{"compound": "KNaBi2Ti4O12", "space_group": "#38", "method": "r2SCAN meta-GGA", "density ρ [g/cm³]": 5.69, "energy above the convex hull of competing phases [meV atom⁻¹]": 1, "energy of cohesion [eV per atom]": 5.62}
{"compound": "Ag2Ga2Te3S", "space_group": "#5", "system": "Ge(S)", "method": "the study of a defect (r2SCAN+rVV10, against HSE06's band edges)", "defect formation energy at mid-gap under the most favorable growth conditions [eV]": 1.53, "defect formation energy E_f (most stable site, EF at mid-gap, growth conditions favoring the defect) [eV]": 1.53}
{"compound": "Cs3ScV2O8", "space_group": "P-3m1", "method": "r2SCAN+rVV10", "calculated band gap Eg [eV]": 3.5}
{"compound": "Mo2OsB2", "space_group": "#58", "method": "r2SCAN meta-GGA", "atomic volume [A^3/atom]": 11}
{"compound": "TlAuBr3", "space_group": "Cmc21", "system": "(150) surface", "method": "r2SCAN+rVV10", "surface formation energy [J/m2]": 0.3}
{"compound": "Ti4VAl2CN2", "space_group": "#160", "system": "Vac(N)[0], N-rich conditions", "method": "r2SCAN meta-GGA", "ΔEf [eV]": 4.1}
{"compound": "Ca3PbSe4", "space_group": "#47", "method": "an estimate of Ce³⁺'s light (PBEsol ΔSCF and a learned potential's force constants)", "Ce(III) luminescence Stokes shift (est.) [eV]": 0.19, "estimated bandwidth of each component of the Ce³⁺ emission doublet at 300 K [meV]": 168}
{"compound": "Ta4GeB(1 0 1) surface", "space_group": "#124", "method": "r2SCAN meta-GGA", "work function Φ [eV]": 3.7}
{"compound": "Ba3Cr2O8", "space_group": "#166", "method": "r2SCAN meta-GGA", "remark": "the magnetic order is undecided", "largest atomic magnetic moment [Bohr magnetons]": 0.74, "magnetization [T]": 0.00}
{"compound": "YRu2SiC", "space_group": "#63", "method": "r2SCAN+rVV10", "calculated band gap Eg [eV]": 0.0}
{"compound": "Li2Ba4Cd3As6", "space_group": "#63", "method": "an optimally tuned hybrid with spin-orbit coupling", "calculated band gap Eg [eV]": 1.0}
{"compound": "La6Ir2Cu", "space_group": "#162", "method": "DFT (PBEsol)", "net magnetization [Bohr magnetons per atom]": 0.0}
{"compound": "LiPbF3", "space_group": "#161", "method": "r2SCAN meta-GGA", "heat of formation [eV per atom]": -2.8}
{"compound": "CaY4Zn5", "space_group": "#123", "method": "r2SCAN meta-GGA", "K0 [GPa]": 58}
{"compound": "PuNi2Ga", "space_group": "#194", "method": "r2SCAN meta-GGA", "density ρ [g/cm³]": 10.84, "energy above the convex hull of competing phases [meV atom⁻¹]": 35, "energy of cohesion [eV per atom]": 4.25, "electronic density of states at the Fermi level N(EF) [per eV per atom]": 0.87}
{"compound": "Sc3Cu2Ag", "space_group": "P4/mmm", "method": "r2SCAN+rVV10", "shear elastic modulus [GPa]": 42, "tensile modulus [GPa]": 110}